## germanium-IV, (110) surface, 5.0 Å film, hydrogen-capped
PBE results
ionization energy: 4.9 eV

## ordered AlP0.2As0.8 (I-4, no. 82), (100) surface, 8.9 Å film
HSE06@PBE results
ionization energy: 4.9 eV

## ordered HgS0.5Se0.5 (P3m1, no. 156), (11-20) surface, 6.4 Å film
PBEsol results
ionization energy: 5.7 eV

## gallium monoselenide (P-6m2, no. 187), nanosheet, 4 layers
PBE+D3(BJ) results
ionization energy: 5.2 eV
measured: GaSe (P-6m2): ionisation energy 5.4 eV (ultraviolet photoemission in ultrahigh vacuum)